First-principles data

Si2CGe (space group P-4m2), -1% biaxial strain in the (001) plane
functional: PBE+D3(BJ)
remark: without LO-TO splitting
top zone-centre optical mode: 637 cm⁻¹

WVSi2 (space group Pmm2), +3.6% biaxial strain in the (010) plane
functional: PBE
a: 3.153 Å
unit cell dimension b: 3.599 Å
lattice parameter c: 5.141 Å
mass density: 8.282 g/cm3
average nearest-neighbor distance ⟨dNN⟩: 2.503 Å
shortest V nearest-neighbour distance: 2.482 Å

CaZnSeTe (space group R3m)
functional: PBE
computed energy band gap: 0.85 eV

Pb2SeS (space group P4mm)
functional: rev-vdW-DF2
volume per atom: 28.0 Å^3/atom

Hf4N4SO (space group Cm)
functional: SCAN
computed energy band gap: 3.37 eV

3C-Ag
functional: PBEsol
Poisson's ratio from the Hill-averaged bulk and shear moduli: 0.363
polycrystalline longitudinal elastic wave velocity vl: 3.948 km/s
polycrystalline transverse sound velocity: 1.828 km/s
Debye temperature (elastic): 240.1 K
lab value: Poisson's ratio 0.367 (isotropic), longitudinal speed of sound 3600 m/s (typical value), transverse speed of sound 1.59 km/s (293 K, isotropic solid), Debye temperature 225 K (compiled low-temperature limit)

In4TeSe2S (space group P3m1)
functional: PBE+D3(BJ)
volume per atom: 29.9 Å^3/atom

Li2EuTa2O7 (space group I4/mmm)
functional: PBE+U
magnetic moment per atom: 0.58 μB per atom

Cr6Ni16Si7 G phase
functional: PBE
volume per atom: 11.5 Å^3/atom

Ga2PAs (space group P3m1)
functional: MACE-MPA-0 (machine-learned potential)
lowest zone-center optical phonon frequency (negative if imaginary): 80.61 cm⁻¹

cubic BaTiO3, starting from the Pm-3m structure
functional: r2SCAN
a: 3.994 Å
mass density: 6.078 g/cm3
average nearest-neighbor distance ⟨dNN⟩: 2.162 Å
shortest distance between titanium and a neighbouring atom: 1.997 Å
lab value: a = 4.012 Å (perovskite), density 6.02 g/cm³ (cubic)

ZrTi5N6 (space group C2/m), +2.4% strain applied along the [010] axis
functional: PBEsol
density of states within about 0.4 eV of the Fermi energy: 0.402 states/eV per atom
E_strain: 7.260 meV atom⁻¹
uniaxial stress σ (positive in tension): 9.755 GPa

Li2NbOsO6 (space group R3)
functional: LAK
density of states within about 0.2 eV of the Fermi energy: 0.664 states/eV per atom
largest atomic spin magnetic moment: 0.000 μB

Ga4Br7 (space group R-3m)
functional: r2SCAN
volume per atom: 32.0 Å^3/atom

Nb2O5 (space group I4/mmm)
functional: MACE-MPA-0 (machine-learned potential)
volume per atom: 19.4 Å^3/atom
lab value: Nb2O5 (C2/c): volume 11.91 Å³/atom (diffraction)

LiAsBr4 (space group R-3m)
functional: vdW-DF-C09
remark: without LO-TO splitting
top zone-centre optical mode: 272 cm⁻¹